Zr4BN2 (space group C2/m)
functional: r²SCAN
mass density: 6.47 g/cc
energy above the convex hull of competing phases: 62 meV/atom
cohesive energy: 6.83 eV/atom
total density of states (TDOS) at EF: 0.34 per eV per atom

cubic Mg3NiO4 (100) surface (space group Pm-3m, cubic)
functional: r²SCAN+U
E_surf: 1.1 J/m^2

trigonal Zn5Se4S (space group P3m1, trigonal)
functional: DD-RSH-CAM with spin-orbit coupling
theoretical bandgap: 3.0 eV
experimental value: ZnS0.2Se0.8 (P63mc): band gap = 2.84 eV (nanostructure, UV-vis absorption edge)

TmBi2O4Cl (space group P4/mmm)
functional: BSE on r²SCAN
Cl K-edge linear dichroism: 0.08 Mb
energy of the first Cl K-edge peak below the conduction band minimum (BSE): -2.3 eV

monoclinic Pt5Ag7 (space group Pm, monoclinic)
functional: r²SCAN, from the optical spectrum
intraband plasma frequency: 5.14 eV

hexagonal MnNiSi (space group P6_3/mmc, hexagonal)
functional: r²SCAN
maximum atomic magnetic moment μ_max: 3.43 Bohr magnetons
magnetic polarization J: 0.00 T
magnitude of the spin polarisation P at the Fermi energy: 0.00 %
magnetic energy difference ΔE = E_other − EFM (lowest-energy other order): -21 meV per magnetic atom
experimental value: MnNiSi (phase not stated): saturation moment per atom = 0.837 μB (4.2 K, at 21.6 kOe)

Cu2ZnGeTe2S2 (space group C2)
functional: r²SCAN
largest principal value of the r2SCAN BTE lattice thermal conductivity tensor at 300 K: 6.51 W/m-K

rhombohedral TlBiS2 (space group R-3m, rhombohedral)
functional: HSE06
theoretical smallest valence-to-conduction band separation at the same k-point: 0.93 eV
experimental value: band gap = 0.4 eV

orthorhombic IrGeAs (space group Pmn2_1, orthorhombic)
functional: r²SCAN+rVV10
average volume per atom: 17 A^3/atom

tetragonal Bi2O2S (001) surface (space group I4/mmm, tetragonal)
functional: r²SCAN
remark: may be polar
E_surf: 1.6 J/m^2

tetragonal CaNi4In6 (space group I-42m, tetragonal)
functional: r²SCAN with the coupling to phonons
Sommerfeld coefficient γ (r2SCAN, SOC-corrected where applicable): 16.31 mJ/(mol K²)

hexagonal Sm3TiSb5 (space group P6_3/mcm, hexagonal)
functional: Meep, on r²SCAN
wire-grid polarisation extinction ratio for 365 nm light: 31.2 dB
WGP transmittance at 365 nm: 65 %